Simulation summary

compound, symmetry, method, calculated band gap [eV], measured
AcRbS2, "R-3m, #166", r2SCAN+rVV10, 3.15, -
La7Cu6RhO21, P-1, HSE06, 0.93, -
InMg2CuSe4, "Cm, #8", DD-r2SCANH with spin-orbit coupling, 1.10, -
Rb3TlSn4O6, R3, HSE06 with spin-orbit coupling, 1.89, -
ordered CdSn0.5Ge0.5As2, "I-4, #82", HSE06, 0.41, -
AuGd15Ca8O32, "C2/m, #12", HSE06, 3.79, -
CaBi2O5, Pbca, HSE06, 1.68, -
Y2Ca3SiS4, "C2/m, #12", HSE06, 0.68, -
ordered AuIn0.5Ga0.5O2, "P-3m1, #164", HSE06, 0.94, -
BaCHF2, P-3, HSE06, 4.94, -
AlCdLiP2, "I212121, #24", HSE06, 2.10, -
WCu2Te4, "I-43m, #217", r²SCAN, 0.66, -
La6InAl3Se14, P3, HSE06, 1.14, -
BeGeN2, "P21, #4", an optimally tuned hybrid with spin-orbit coupling, 5.57, "BeGeN2 (Pmc21): band gap = 4.9 eV (powder, diffuse reflectance)"
InSb2Te4, "R-3m, #166", r2SCAN+rVV10, 0.00, -
β-gallium oxide, "C2/m, #12", r²SCAN, 3.02, band gap = 4.9 eV (monoclinic)
Sn2InCuPt2Hf3, "Imm2, #44", HSE06, 0.58, -
Ba6Mo5O24As, "P-1, #2", HSE06, 1.92, -
AlGa2Se2S2, "P63/mmc, #194", r2SCAN+rVV10, 1.81, -
BiSr2Li4SbI2, "R3m, #160", HSE06+D3, 1.56, -
Mn7Ge3O20, "Cm, #8", HSE06, 3.34, -
AgGaTe2, Pna21, HSE06, 1.35, AgGaTe2 (I-42d): band gap = 1.32 eV
Bi2Ca4O, "Pnma, #62", HSE06, 1.46, -
Zn2CdF6, "P42/mnm, #136", HSE06, 5.61, -